Simulation summary

PBEsol predicts that B2 PdCu in Pm3̄m has a volume of 13.0 Å³/atom. Experiment gives PdCu (Pm-3m) a volume of 13.34 Å³/atom (diffraction).

PBE predicts that LiI in Fm-3m (+2% uniaxial strain along [001], other dimensions held) (remark: without LO-TO splitting) has a highest zone-center phonon of 109 cm-1. When LiI (Fm-3m) is measured, the highest zone-centre phonon is 144 cm⁻¹ (film, far-infrared transmission).

PBEsol gives tetragonal zinc fluoride (at 16 GPa) (remark: without LO-TO splitting) a highest zone-center phonon of 609 cm-1. As measured, ZnF2 (rutile, P42/mnm) at ambient pressure has a highest zone-centre phonon of 522 cm⁻¹ (B2g Raman).

vdW-DF-C09 gives YGaN₂ in I4̄2d a calculated band gap of 2.35 eV.

r2SCAN gives TiTaAg₂ in P6̄m2 a volume of 17.2 Å³/atom.

PBEsol predicts that Hf₃GeO₈ in Immm has a formation energy of -3.12 eV/atom.

B3LYP gives lithium arsenide in P6₃/mmc (+1% uniaxial strain along [0001]) a calculated band gap of 1.87 eV.

PBE0@PBE gives β-sodium azide (at 7.5 GPa) a calculated band gap of 5.73 eV.

PET-OMAD-S (machine-learned potential) predicts that zinc-blende beryllium telluride (+0.75% biaxial strain in the (001) plane) has an energy relative to the unstrained cell of 0.782 meV/atom and a mean in-plane stress, positive in tension of 0.743 GPa.

WC predicts that LaSn₂Pb in P4/mmm has a formation energy of -0.58 eV/atom.

PET-OMAD-S (machine-learned potential) gives AgTlSe₂ in I4̄2d a volume of 28.4 Å³/atom. In experiments on AgTlSe2 (P-31m), the volume is 28.01 Å³/atom (diffraction).

r2SCAN predicts that ordered Sn₀.₅Ge₀.₂₅Si₀.₂₅ in P4̄m2 (+1.2% biaxial strain in the (001) plane) has a volume of 28.3 Å³/atom.

PBE predicts that AlB2-type tantalum diboride (remark: doubtful) has a density of states within about 0.4 eV of the Fermi level of 0.320 states/eV per atom.

PBEsol predicts that CaF2-type nickel disilicide has an electron-phonon coupling constant λ of 0.271 and an electrons' mean free path at 300 K of 13.34 nm.

PBEsol predicts that zinc-blende ZnSe in F4̄3m has an electron effective mass of 0.09 m_e. As measured, ZnSe (F-43m) has an electron mass of 0.14 m_e (298 K).

PBEsol gives TiTaC in R3m a lowest optical phonon at the zone centre (negative if imaginary) of 204.5 cm⁻¹.